Formula; Space group; System; Method; Remark; ω_max(Γ) [cm-1]; experiment
ZnSe; #216; on the lattice of ZnS; LDA; without LO-TO splitting; 291; unstrained ZnSe (zinc blende, F-43m): highest zone-centre phonon = 205 cm⁻¹ (powder, 300 K, Raman scattering)
Ca2Pb3Si3; P-4m2; -; PET-MAD-S 1.6 (machine-learned potential); without LO-TO splitting; 212; -
fluorite-type NiSi₂; -; -2% biaxial strain in the (111) plane; SevenNet-l3i5 (machine-learned potential); without LO-TO splitting; 282; -
Ta₂NbN₃; #155; -; LDA; without LO-TO splitting; 592; -
Y2Al3N5; Immm; -; PBEsol; without LO-TO splitting; 733; -
AlGa₅Se₆; -; two-dimensional crystal; PET-MAD-S 1.6+D3(BJ) (machine-learned potential); without LO-TO splitting; 389; -
CoCuAl3; P3m1; -; PET-OMat-S (machine-learned potential); without LO-TO splitting; 369; -
Y₂BiO₂; #139; +1.5% biaxial strain in the (001) plane; PET-OMAD-S (machine-learned potential); without LO-TO splitting; 508; -
tetragonal WO₃; #129; -; PET-OMAD-S (machine-learned potential); without LO-TO splitting; 1024; -
Pb5C2Ge2Sn; R3m; -; PET-MAD-S 1.6 (machine-learned potential); without LO-TO splitting; 468; -
CoGa₂; #123; on the lattice of AgGa2; PBE; without LO-TO splitting; 136; -
Pb2MgSe2Te; P-3m1; +2.4% uniaxial strain along [0001], other dimensions held; PET-MAD-S 1.6 (machine-learned potential); without LO-TO splitting; 215; -
β-SiC; -; -; PBE; without LO-TO splitting; 775; highest zone-centre phonon = 797.5 cm⁻¹ (3C (zinc blende), 292 K, FTIR reflectance)
TlGeBrI₂; #8; -; MACE-MPA-0 (machine-learned potential); without LO-TO splitting; 151; -
GeHfCSn; #156; -; PET-OMat-S (machine-learned potential); without LO-TO splitting; 617; -
Ge3Si5; Cm; -0.75% uniaxial strain along [100]; GFN1-xTB (tight binding); without LO-TO splitting; 442; -
KScMg₂F₈; #8; -; PET-MAD-S 1.6 (machine-learned potential); without LO-TO splitting; 619; -
ScRuZn₂; #225; -; SevenNet-0 (machine-learned potential); without LO-TO splitting; 196; -
GdNi2Ge2; I4/mmm; -; PET-OMat-S (machine-learned potential); without LO-TO splitting; 248; -
Li₂MgSi₂O₆; #148; -; rigid-ion Morse (force field); without LO-TO splitting; 886; -
ordered Zr₀.₅Hf₀.₅N; #123; on the lattice of ZrTiN2; PBEsol; without LO-TO splitting; 604; -
AgCuSc₂S₄; #82; -; MACE-MPA-0 (machine-learned potential); without LO-TO splitting; 324; -
ordered TiGa₀.₅Al₀.₅; #65; +1.5% uniaxial strain along [010], other dimensions held; PET-OMat-S (machine-learned potential); without LO-TO splitting; 309; -
ZrSnTe; #129; on the lattice of ZrGeTe; MACE-MPA-0 (machine-learned potential); without LO-TO splitting; 242; -